How well do first-principles methods describe LiCu2BP2O8(OH)2 (P212121)?

Volume
- calculated, r2SCAN: 10.23 Å³/atom
- calculated, r²SCAN+U: 10.22 Å³/atom
- experiment: 10.24 Å³/atom (296 K, diffraction)